First-principles data

According to r²SCAN, CsK₂Au₃Bi₂ (R3̄m) has a ρ of 7.621 g/cm3, an average distance from each atom to its closest neighbor of 3.093 Å, a lattice parameter along the a axis of 6.423 Å, a cell parameter along the c axis of 22.32 Å and a ⟨d_NN⟩ (K site, 14-fold coordination) of 3.770 Å.

According to LDA, TiGe₂O₆ (P3̄1m) has a modulus of rigidity (Hill average) of 142.7 GPa, a polycrystalline Young's modulus (Hill) of 359.1 GPa, a single-crystal elastic constant C11 of 449.5 GPa, a single-crystal elastic constant C12 of 181.3 GPa and a single-crystal elastic constant C13 of 165.6 GPa.

At the HSE level, LiSrCuF₆ (P312) (uniaxially strained by +2.25% along [11̄00]) shows a theoretical band gap E_g of 4.17 eV.

According to r2SCAN+D3(BJ), Ti₂AlN MAX phase ((0001)-plane biaxial strain: -0.5%) has a volume of 12.8 A^3/atom.

According to r²SCAN, zircon-type hafnium silicate (applied [110]–[001] shear of +4.5%) has a theoretical band gap E_g of 5.94 eV. Measurements on unstrained HfSiO4 (amorphous) find a band gap of 6.0 eV.

At the r²SCAN level, CdSnAs₂ (cadmium tin arsenide) (P4̄m2) ((001)-plane biaxial strain: +2.4%) shows a volume of 28.9 A^3/atom.

According to r²SCAN, Ag₆As₂O₆SeS (R3) (remark: without LO-TO splitting) has a top zone-centre optical mode of 1043 1/cm.

At the rev-vdW-DF2 level, GeP (germanium phosphide) (R3̄m) shows a volume of 21.7 A^3/atom. In the lab, GeP (C2/m) shows a volume of 20.75 Å³/atom (90 K, diffraction).

At the GGA-PBEsol level, MgGeN₂ (magnesium germanium nitride) (P6₃/mmc) shows a lowest optical phonon frequency at Γ (imaginary shown as negative) of -82.16 1/cm.

According to MACE-MPA-0 (machine-learned potential), Ge3Si5 (R3m) (remark: without LO-TO splitting) has a top zone-centre optical mode of 396 1/cm.

According to r²SCAN, TaW₂CN₂ (Amm2) has a volume of 10.5 A^3/atom.

At the r²SCAN level, SrMgPdGe₂ (F222) shows a mean density of states in a window of roughly ±0.4 eV centred on E_F of 0.370 states/eV per atom.

At the GGA-PBEsol level, Ta₈Al (I4/mmm) shows a volume of 17.5 A^3/atom.

At the HSE level, Al₃N₂P (I4̄m2) shows a lowest optical phonon frequency at Γ (imaginary shown as negative) of 186.8 1/cm.

At the PET-OMAD-S (machine-learned potential) level, Pt2InZn (Pmmm) shows a lowest optical phonon frequency at Γ (imaginary shown as negative) of 64.60 1/cm.

According to r2SCAN+rVV10, Mo₃Co (Pm3̄n) has a mean density of states in a window of roughly ±0.4 eV centred on E_F of 0.824 states/eV per atom, a degree of spin polarisation around E_F of -19.84 % and a maximum site-projected spin moment of 1.669 μ_B.

At the PET-MAD-S 1.6 (machine-learned potential) level, CsRbLi₂Hg₂Te₄ (Cmm2) shows a modulus of rigidity (Hill average) of 7.18 GPa, a polycrystalline Young's modulus (Hill) of 18.50 GPa, a maximum zone-centre phonon frequency ω_max of the modelled cell of 300.8 1/cm, a Poisson's ratio ν_H in the Hill approximation of 0.289, an aggregate compressional wave velocity V_P of 2.142 km/s and a transverse acoustic velocity v_T in polycrystalline form of 1.167 km/s.

At the r²SCAN level, Ca2NBr (R-3m) shows a lattice parameter along the a axis of 3.710 Å, a cell parameter along the c axis of 20.60 Å, a ρ of 3.532 g/cm3 and an average distance from each atom to its closest neighbor of 2.618 Å. Experiment gives it a = 3.717, c = 21.558 Å.

According to GGA-PBEsol, ZrSi₃C₄ (Amm2) has an E_f of -0.01 eV per atom.

At the LDA level, Al₂STe₂ (Imm2) shows a theoretical minimum direct band gap of 2.327 eV.

According to GGA-PBEsol, HgZnSeS (Cc) has a theoretical minimum direct band gap of 0.225 eV.

According to r²SCAN, Ga₄NP₂As (I4̄2m) (applied [110]–[001] shear of +5.4%) has an E(ε) − E(0) of 13.68 meV atom⁻¹ and a σ_shear of 4.474 GPa.

According to r²SCAN, Sr₄Zn (Pm3̄m) has an unscreened plasma energy averaged over polarisation directions of 2.999 eV and an orientation-averaged ρλ product of 19.05 10⁻¹⁶ Ω m².

At the HSE12 level, Hf₂ZrWN₄ (P3m1) shows a mean density of states in a window of roughly ±0.2 eV centred on E_F of 0.160 states/eV per atom.